Calculated properties

With r²SCAN+rVV10, we obtain for Ga2AlGe3As3O18 (space group P321) a theoretical VBM–CBM gap of 1.51 eV.
With HSE06, we obtain for CdHfO₃ (space group Pnma) a theoretical VBM–CBM gap of 4.05 eV.
With r2SCAN, we obtain for TiInB (space group Cmcm) a theoretical VBM–CBM gap of 0.00 eV.
Calculations on GaGeTe (space group P6₃mc) with HSE06 yield a theoretical VBM–CBM gap of 0.88 eV.
With DD-r²SCANH with spin-orbit coupling, we obtain for SrCa2B12O21 (space group Pmn21) a theoretical VBM–CBM gap of 10.72 eV.
Calculations on Na₃Al₂H₉ (space group P6₃/m) with HSE06 yield a theoretical VBM–CBM gap of 3.76 eV.
With r2SCAN, we obtain for Fe13Ga3 (space group Amm2) a theoretical VBM–CBM gap of 0.00 eV.
With r2SCAN, we obtain for Tc5CoIr2 (space group Amm2) a theoretical VBM–CBM gap of 0.00 eV.
Calculations on Ge3Si3AsN7 (space group P31c) with HSE06 yield a theoretical VBM–CBM gap of 4.01 eV.
With HSE06, we obtain for spinel MgIn₂Se₄ a theoretical VBM–CBM gap of 1.84 eV.
Calculations on Ca2PI (space group R-3m) with r2SCAN yield a theoretical VBM–CBM gap of 1.99 eV.
Calculations on γ-Y₂Si₂O₇ with r2SCAN yield a theoretical VBM–CBM gap of 5.62 eV.
Calculations on TlAlW₂O₈ (space group P3̄m1) with HSE06 yield a theoretical VBM–CBM gap of 5.86 eV.
With G0W0 with spin-orbit coupling, we obtain for tetragonal YOF a theoretical VBM–CBM gap of 7.35 eV. Experimentally, YOF (R-3m) has a band gap of 7.2 eV (powder).
Calculations on SnO2 (space group Pnma) with HSE06 yield a theoretical VBM–CBM gap of 3.26 eV. Measurements on SnO2 (phase not stated) find a band gap of 3.5 eV (approximate value, undoped n-type).
With r²SCAN+U, we obtain for Mg₁₅V₂O₁₈ (space group C2) a theoretical VBM–CBM gap of 1.55 eV.
With DD-r²SCANH with spin-orbit coupling, we obtain for MgIn₂SnN₄ (space group I4̄) a theoretical VBM–CBM gap of 1.54 eV.
Calculations on Be₂GeSiAs₄ (space group Pc) with HSE06 with spin-orbit coupling yield a theoretical VBM–CBM gap of 1.26 eV.
With HSE06+D3, we obtain for AuI (space group Cmcm) a theoretical VBM–CBM gap of 2.96 eV.
With HSE06, we obtain for BaLa₂CdSe₅ (space group I4/mcm) a theoretical VBM–CBM gap of 1.40 eV.
With HSE06, we obtain for Li8Zn4GaGe2VS16 (space group I-4) a theoretical VBM–CBM gap of 2.30 eV.
Calculations on Na₃ScGe₂Se₆ (space group P312) with HSE06 yield a theoretical VBM–CBM gap of 2.69 eV.
With HSE06, we obtain for Ca₄Al₆O₁₂(O₂) (space group Fmm2) a theoretical VBM–CBM gap of 4.97 eV.
Calculations on MgNiP2S6 (space group P21) with HSE06 yield a theoretical VBM–CBM gap of 2.88 eV.